Simulation summary

* AlAsN2O (Cc): PBEsol cell volume per atom 13.7 Å^3/atom
* ordered Sb2Se1.5Te1.5 (P1), neutral Te antisite on the Sb site (site 2 of 4), 30-atom supercell, elemental reference states: optB88-vdW (remark: doubtful: it includes the strain energy of another functional's geometry) defect formation enthalpy ΔHf 1.06 eV
* HgZn4Se3Te2 (R3m), (11-20) surface, 4.2 Å film: LDA E_vac − E_VBM 5.83 eV
* In3Ga2Al3N8 (P3m1), neutral Ga antisite on the In site (site 1 of 3), 48-atom supercell, elemental reference states: PBE+D4 (remark: doubtful: it includes the strain energy of another functional's geometry) defect formation enthalpy ΔHf -1.53 eV
* B6P (R-3m), neutral B antisite on the P site, supercell of 28 atoms: r2SCAN0 calculated energy separation between the highest filled and lowest empty states 0.000 eV
* ordered In0.5Ga0.5Se (P3m1), 2D form, number of layers: 1: PBE+D3(BJ) (remark: doubtful) conduction band minimum below the vacuum level 4.23 eV
* Ga4Se3S (P3m1), I substituting for Se (site 1 of 3), 8.33% I: r2SCAN+D3(BJ) (remark: doubtful: the moment doesn't fit the electron count, so bands are partly filled on this k-mesh) calculated largest spacing between adjacent energy levels near the Fermi level 0.613 eV, calculated energy separation between the highest filled and lowest empty states 0.000 eV
* CrTiHfN3 (Imm2), (010)-oriented surface, d_slab = 4.3 Å: PBEsol specific surface energy 1.35 J/m²
* Zr2GeSi3N8 (Pm): PET-MAD-S 1.6 (machine-learned potential) (remark: doubtful: the cell and its end members may not have kept one structure) mixing energy relative to Ge3Si3N8 and Zr3Si3N8 in the Pm structure -10.94 meV per atom
* EuGa4 (I4/mmm): r2SCAN (remark: doubtful) mean density of states in a window of roughly ±0.4 eV centred on EF 0.499 states/eV per atom, spin polarisation of the electronic states near the Fermi level 58.39 %
* BiVP2Br2 (Pm), 2D form, 2 monolayers: PBE+D3(BJ) net spin moment 0.03 Bohr magnetons per atom
* WTiRu2O8 (Cmm2): PBE B0 240 GPa
* Na2LiSbO4 (P-6m2): MACE-MPA-0 (machine-learned potential) arithmetic mean of the Voigt and Reuss shear moduli 15.15 GPa, Hill Young's modulus EH 41.98 GPa, stiffness matrix element C11 95.67 GPa, stiffness matrix element C12 89.01 GPa, stiffness matrix element C13 27.27 GPa, stiffness matrix element C33 88.59 GPa
* Hf2ZrS4Te2, sheet: HSE06@PBE conduction band minimum below the vacuum level 4.64 eV
* ThCr2Si2-type BaPd2As2 (I4/mmm), Pt substituting for Pd, 1 in 10: PBEsol unit cell dimension a 4.453 angstrom, lattice constant c 10.41 angstrom, mean dopant–neighbour distance over the 4 closest atoms 2.529 angstrom, ΔV/V (per-atom volumes) 0.314 %
* monoclinic beta-MoO3: PBEsol cell volume per atom 13.3 Å^3/atom; vs experiment: MoO3 (Pnma): volume = 12.68 Å³/atom (293 K, diffraction)
* Zn3Cd2HgS6 (P1): Stillinger-Weber (force field) arithmetic mean of the Voigt and Reuss shear moduli 28.69 GPa, Hill Young's modulus EH 75.72 GPa, highest Γ-point phonon frequency of the simulation cell 451.5 cm⁻¹, mixing energy relative to ZnHgS2 and ZnCdS2 in the Cm structure 0.046 meV per atom, ν_VRH 0.320, polycrystalline longitudinal sound velocity 4.623 km s⁻¹
* CaY2Se4 (P2/m): PET-OMat-S (machine-learned potential) cell volume per atom 28.8 Å^3/atom
* HfTiGe2Si2 (F222), (110)-oriented surface, d_slab = 6.5 Å: PET-OMat-S (machine-learned potential) specific surface energy 1.43 J/m²
* TlGaTe2 (I4/mcm): BLYP arithmetic mean of the Voigt and Reuss shear moduli 9.66 GPa, Hill Young's modulus EH 24.98 GPa, stiffness matrix element C11 27.21 GPa, stiffness matrix element C12 16.63 GPa, stiffness matrix element C13 11.11 GPa, stiffness matrix element C33 52.65 GPa
* RbBiO2 (C2/c): PBE min. internuclear distance 2.106 angstrom
* Hf2ZrNb2S10, Sb-on-S substitution (site 6 of 10) in a sheet, 5% Sb-doped: LDA (remark: doubtful) work function Φ 5.70 eV
* EuGe2-type CaSi2 (P-3m1), (11-20)-oriented surface, d_slab = 11.6 Å: PBE work function Φ 4.21 eV
* Mg3Cu5 (C222): r2SCAN mean density of states in a window of roughly ±0.4 eV centred on EF 0.288 states/eV per atom
* LiCd (R-3m): MACE-MPA-0 (machine-learned potential) formation energy -0.17 eV atom⁻¹
* zinc-blende AlP (F-43m): PBE0@PBE calculated E_gap 2.95 eV; vs experiment: band gap = 2.45 eV (zincblende, 298 K, indirect)
* Cu4Zn (I4/m), (110) surface, 4.1 Å film: PET-MAD-S 1.6 (machine-learned potential) specific surface energy 1.94 J/m²
* WMoP2As2 (Cm): PBEsol unit cell dimension a 11.43 angstrom, lattice parameter b 3.194 angstrom, lattice constant c 5.129 angstrom
* rock-salt SnP, Sb-on-Sn substitution, 1/16 substitution: r2SCAN+D3(BJ)-ATM+SOC mean density of states in a window of roughly ±0.4 eV centred on EF 0.315 states/eV per atom
* KBBF (KBe2BO3F2), Ge-on-B substitution, 1/4 substitution: RPBE cell spin magnetic moment 1 Bohr magnetons, maximum local spin moment 0.205 Bohr magnetons
* MoRu2Al (Fm-3m): PBEsol (remark: doubtful) mean density of states in a window of roughly ±0.4 eV centred on EF 0.748 states/eV per atom
* Mg2TiSnO6 (R3): PBEsol calculated largest spacing between adjacent energy levels near the Fermi level 3.130 eV, calculated energy separation between the highest filled and lowest empty states 3.130 eV